DFT results

r2SCAN+D4 predicts that Na6Al2As3P [Cm] has a theoretical direct band gap of 1.813 eV.

DD-r2SCANH predicts that LaGaF6 [Fm-3m] has a theoretical direct band gap of 12.64 eV.

GW (G0W0@r2SCAN) predicts that MgZnO2 [P4/mmm] (+1% axial strain along [110] at fixed cross-section) has a theoretical direct band gap of 4.910 eV. In the lab, MgZnO2 (alloy, P63mc) shows a band gap of 4.5 eV (film).

DFT-LDA gives InGa2AlAs4 [Amm2] (uniaxial strain ∥ [100]: -2%) (remark: doubtful: the gap is so narrow that the bands may be crossed or inverted) a theoretical direct band gap of 0.055 eV.

DFT-LDA gives SnPtS2Se2 [C2/m] (remark: doubtful: the gap is so narrow that the bands may be crossed or inverted) a theoretical direct band gap of 0.835 eV.

hybrid DFT (HSE06) gives HgZn2Te3 [P3m1] (+1.2% shear strain between [1-100] and [11-20]) a theoretical direct band gap of 1.039 eV, an energy relative to the unstrained structure of 0.311 meV per atom and a shear stress of 0.269 GPa.

hybrid DFT (HSE06) gives HfTi3Si2C6 [P3m1] (+1.5% biaxial strain in the (0001) plane, other dimensions held) a theoretical direct band gap of 1.612 eV.

PBE0 predicts that chalcopyrite ZnGeP2 [I-42d] has a theoretical direct band gap of 2.734 eV. When it is measured, the smallest direct gap is 2.34 eV (300 K, reflectance spectra).

DFT (r2SCAN) gives K2AgOI [P4/mmm] (on the lattice of K2NaOI) a theoretical direct band gap of 1.512 eV.

hybrid DFT (HSE06) predicts that Nb4Rh4Ga2BiSb [I-4] has a theoretical direct band gap of 0.986 eV.

r2SCAN0 gives BiSeO [I4/mmm] (uniaxial strain ∥ [001]: -1%) a theoretical direct band gap of 2.148 eV.

DD-RSH-CAM gives β-Ga2Se3 [Cc] (+1.5% biaxial strain in the (010) plane) a theoretical direct band gap of 2.352 eV. As measured, unstrained Ga2Se3 (β, Cc) has a band gap of 1.98 eV (300 K, electrical).

mBJ predicts that Zn5SSe3Te [Imm2] has a theoretical direct band gap of 2.411 eV.

r2SCAN+D3(BJ)-ATM+SOC gives BiTeF [P3m1] (+1.6% axial strain along [11-20] at fixed cross-section) a theoretical direct band gap of 0.506 eV.

optPBE-vdW predicts that Zn6S5Te [Cm] has a theoretical direct band gap of 0.789 eV.

hybrid DFT (HSE06) predicts that Pb2Zn5S5Te2 [R3m] has a theoretical direct band gap of 0.915 eV and a harmonic average of the effective mass of holes over crystal directions of 0.331 m0.